DFT results

* GaAl2PBi2 in Imm2: DFT-HSE06 computed band gap 0.20 eV
* monoclinic MgS<sub>4</sub>W in #13: PBE0 computed band gap 1.10 eV
* tetragonal AgAlSe<sub>2</sub> in #84: DFT-HSE06 computed band gap 3.42 eV; vs expt.: AgAlSe2 (chalcopyrite, I-42d): band gap = 2.55 eV
* rhombohedral Ni<sub>3</sub>RuY<sub>2</sub> in #166: revTPSS computed band gap 0.00 eV
* orthorhombic AgBaSe<sub>3</sub>Y in #63: HISS+SOC computed band gap 2.32 eV
* orthorhombic ordered CdSe<sub>0.6</sub>Te<sub>0.4</sub> in #44: DFT-r2SCAN computed band gap 0.92 eV; vs expt.: CdSe0.6Te0.4 (hexagonal, P63mc): band gap = 1.55 eV (film, optical absorption)
* trigonal ordered GeS<sub>0.75</sub>Se<sub>0.75</sub>Te<sub>0.5</sub> in #156, lattice fixed to that of Sn<sub>4</sub>S<sub>3</sub>Se<sub>3</sub>Te<sub>2</sub>: HISS computed band gap 0.00 eV
* cubic AuGaTi in #216: DD-r2SCANH computed band gap 0.90 eV
* Al4P2AsSb in R3m: r2SCAN50 computed band gap 2.88 eV
* hexagonal CNbZr in #189: WC computed band gap 0.00 eV
* cotunnite-type O<sub>2</sub>Zr: DFT-HSE06 computed band gap 4.46 eV; vs expt.: O2Zr (phase not stated): band gap = 5.8 eV (indirect)
* tetragonal AlGaSe<sub>5</sub> in #82, under 2 GPa: HSE12s computed band gap 2.36 eV
* CsSr2O6I in R-3: DFT-PBEsol computed band gap 2.50 eV
* Na2YScS4 in P2/m: r2SCAN+D3(BJ) computed band gap 2.28 eV
* tetragonal AgCu<sub>2</sub>Pt in #99, lattice fixed to that of NiAgCu<sub>2</sub>: HSE12s+SOC computed band gap 0.00 eV
* rhombohedral BeS<sub>4</sub>Zn<sub>3</sub> in #160, +0.8% axial strain in the [1-100] direction: rev-vdW-DF2 computed band gap 2.48 eV